DFT-LDA run on MgTiFe4 (space group F-43m) finished: min. optical phonon freq. at Γ (imag. as negative) = 195.8 cm⁻¹
r2SCAN meta-GGA run on Ba2Nb5O9 (space group P4/mmm), (001) biaxial strain, ε = +2% finished: lattice strain perpendicular to the (001) planes = -1.254 %
OFR2 run on 1T-NbS2, under uniaxial strain of -2.4% in the [1-100] direction finished: electronic density of states near the Fermi level (within about 0.2 eV) = 0.571 states/eV per atom, average Fermi velocity = 4.617 10⁵ m/s
DD-r²SCANH run on Ge2ZnO2Cl2 (space group C2/m) finished: calculated minimum direct band gap = 4.242 eV
SevenNet-l3i5 (machine-learned potential) run on IrCu4Ag (space group P3m1), under uniaxial strain of +3% in the [11-20] direction finished: average volume per atom = 14 Å3/atom
HSE06+D3(BJ) run on orthorhombic MoF6, under uniaxial strain of +1.5% in the [001] direction finished: calculated minimum direct band gap = 5.783 eV
PET-OMat-S (machine-learned potential) run on CaScPd2As2 (space group P-3m1) (remark: without LO-TO splitting) finished: highest-frequency Γ mode without LO–TO splitting = 232 cm⁻¹
DFT (PBEsol) run on Fe3AlSn2 (space group P6/mmm) finished: net magnetization = 0.8 μB/atom
evGW0@r²SCAN run on ScBiO4 (space group Cmmm), +1% equibiaxial strain in (010), other strain components zero finished: calculated E_g = 1.8 eV
HSE12 run on CaLaNi2Si4 (space group Amm2) finished: calculated E_g = 0.0 eV
SevenNet-l3i5 (machine-learned potential) run on NiCu4Al2 (space group R-3m), under uniaxial strain of +1.6% in the [11-20] direction finished: average volume per atom = 13 Å3/atom
SevenNet-l3i5 (machine-learned potential) run on Ti2NbMoCo4Al4 (space group Cm) (remark: without LO-TO splitting) finished: highest-frequency Γ mode without LO–TO splitting = 379 cm⁻¹
r2SCAN meta-GGA run on La4CuIn3 (space group P4/mmm) finished: electronic density of states near the Fermi level (within about 0.2 eV) = 0.820 states/eV per atom
HSE06 hybrid DFT run on Cd4OS3 (space group Pmn21), [100] axis strained by +3%, remaining dimensions unchanged finished: calculated E_g = 1.8 eV
r2SCAN meta-GGA run on Ni2SiSe4 (space group Fd-3m) finished: crystal density = 5.818 g cm⁻³, average nearest-neighbor distance = 2.396 angstrom, lattice parameter a = 10.18 angstrom, avg. 1NN shell distance (Se site) = 2.374 angstrom
TPSS run on ZrRu3N4 (space group Cmmm) finished: electronic density of states near the Fermi level (within about 0.2 eV) = 0.911 states/eV per atom
LAK run on TiO (space group Fm-3m) finished: average volume per atom = 10 Å3/atom [measured: volume 9.89 Å³/atom (diffraction)]
HSE06 hybrid DFT run on Ga2AlNSb2 (space group P3m1) finished: electronic density of states near the Fermi level (within about 0.4 eV) = 0.140 states/eV per atom
DFT (PBEsol) run on PbSb2O6 (space group P-31m), at 7.5 GPa finished: average volume per atom = 14 Å3/atom [measured: PbSb2O6 (P-31m) at ambient pressure: volume 14.54 Å³/atom (diffraction)]
rVV10 run on C14H12N2O4 (space group P-1) (remark: doubtful) finished: harmonic mean of the directional hole effective masses = 3.985 m₀
PET-OMat-S (machine-learned potential) run on LaAlH6 (space group R-3m) finished: c44 = 11.44 GPa, Poisson's ratio (Hill) = 0.325
r²SCAN+SOC run on AuIn2 (space group Fm-3m), +1.5% uniaxial strain along [111] finished: electronic density of states near the Fermi level (within about 0.2 eV) = 0.329 states/eV per atom, average Fermi velocity = 11.47 10⁵ m/s, E_strain = 0.346 meV/atom, uniaxial stress σ (positive in tension) = 0.736 GPa
MACE-MPA-0 (machine-learned potential) run on Mn5Ga (space group Cmmm) (remark: doubtful: it relaxed to a cell whose proportions differ from the given one's by over 8%) finished: average volume per atom = 12 Å3/atom
r2SCAN meta-GGA run on NaMnSb2 (space group P4/nmm) finished: crystal density = 4.971 g cm⁻³, average nearest-neighbor distance = 2.948 angstrom, lattice parameter a = 4.238 angstrom, average of the 12 shortest interatomic distances from the Na site = 3.549 angstrom